Formula  Space group  Case  Theory  Result  measured
O8Si3Ti  Cmmm  -  TASK  calculated band gap 2.72 eV  -
Ca2La4CoNi3  Cm  -  r²SCAN  density 5.449 g/cm³; mean distance to the nearest neighbour 2.859 Å; lattice constant a 8.124 Å; lattice constant b 7.750 Å; lattice constant c 8.670 Å; β of the conventional cell 103.5 °  -
8H-SiC  P63mc  at 2.5 GPa  HSE  calculated band gap 2.68 eV  SiC (8-layer polytype, P63mc) at ambient pressure: band gap 2.8 eV (optical)
Ca2F6Mg  P-31m  under uniaxial strain of -3% in the [0001] direction  HSE  calculated smallest direct gap 8.965 eV  -